| Formula | Space group | measured | Functional | Volume [Å^3/atom] |
|---|---|---|---|---|
| monoclinic SnSi2Ge3 | Cc | - | r2SCAN | 23.5 |
| wurtzite AlN | P63mc | volume = 10.43 Å³/atom (diffraction) | PBE+D3(BJ) | 10.4 |
| rhombohedral SbBN2 | R3m | - | PET-OMAD-S (machine-learned potential) | 10.6 |
| orthorhombic SnGe | Fmmm | - | LAK | 25.3 |
| BaPbTi2S6 | P4/mmm | - | PBEsol | 21.2 |
| TiSi3O8 | R3m | - | PET-OMat-S (machine-learned potential) | 19.0 |
| orthorhombic Ta3Nb5 | Pmmm | - | MACE-MPA-0 (machine-learned potential) | 18.3 |
| orthorhombic PdAuIn4Sb4 | C222 | - | PBE | 26.3 |